trigonal zinc silicon nitride (ZnSiN2) in P3m1, no. 156, at 4.5 GPa; PBEsol; mean electron effective mass: 0.25 electron masses
rock-salt lead selenide in Fm-3m, no. 225; LDA; longitudinal speed of sound in a polycrystal: 3.441 km/s; transverse speed of sound in a polycrystal: 1.936 km/s; elastic Debye temperature: 210.6 K [experiment: longitudinal speed of sound 3220 m/s (NaCl type), transverse speed of sound 1750 m/s (300 K, ultrasonic pulse-echo), Debye temperature 138 K (200 K, calorimetric)]
aluminum nitride (AlN), at 3 GPa; HSE06+D3(BJ); calculated band gap: 5.67 eV [experiment: AlN (P63mc) at ambient pressure: band gap 6.02 eV]
Cu2ScGaO4 in R-3m, 2 + 2 superlattice; r2SCAN; formation energy: -2.05 eV per atom
gamma-titanium aluminide in P4/mmm, no. 123, -2.4% uniaxial strain along [110]; EAM (force field); volume: 16.6 Å³ per atom
Li8S3O in Pm-3m; PET-OMAD-S (machine-learned potential) (remark: doubtful: the cell and its end members may not have kept one structure); energy of mixing from Li2O and Li2S in the Fm-3m structure: 77.14 meV/atom
rock-salt BaSe in Fm-3m, -2% biaxial strain in the (001) plane; PBEsol; calculated band gap: 1.72 eV [experiment: unstrained BaSe (Fm-3m): band gap 3.6 eV]
2H-LiNbS2, at 12 GPa; LDA; mean electron effective mass: 0.46 electron masses